Calculated properties

formula	space group	case	observed	functional	remark	result
rubidium aluminum oxide RbAlO₂	Fd3̄m	+1.6% (111) biaxial strain	-	DFT-PBEsol	doubtful	harmonic mean of the directional hole effective masses 1.490 m0
Zn₄TeSe₃	P4̄3m	-	-	PET-OMat-S+D3(BJ) (machine-learned potential)	-	VRH shear modulus G 25.94 GPa; aggregate Young's modulus Y (VRH) 67.75 GPa; elastic stiffness constant C11 79.00 GPa; elastic stiffness constant C12 47.67 GPa; elastic stiffness constant C44 36.38 GPa; Voigt-Reuss-Hill Poisson ratio ν_VRH 0.306
cobalt bismuth titanium oxide CoBi₂TiO₆	C2/c	-	-	DFT (r2SCAN)	-	net magnetization 0.00 μ_B/atom
magnesium oxide MgO	-	-	volume 9.34 Å³/atom (diffraction)	DFT-PBE	-	mean atomic volume 9.8 Å³ per atom
Fe₂Co₃PdNi₂ intermetallic	Pmm2	-	-	MACE-MPA-0 (machine-learned potential)	without LO-TO splitting	highest optical phonon frequency at Γ 235 cm^-1
SiO2	I41/amd	-	-	DFT-PBE	doubtful: it includes the strain energy of another functional's geometry	total energy with respect to the P3221 structure 233.0 meV/atom
calcium tin lead oxide Ca₄SnPbO₈	P2/m	-2% (100) biaxial strain	-	DFT-PBE	-	electron band mass 0.43 m0
Cs2ZrF6	P-3m1	-	volume 19.81 Å³/atom (diffraction)	PET-MAD-S 1.6 (machine-learned potential)	-	mean atomic volume 19.5 Å³ per atom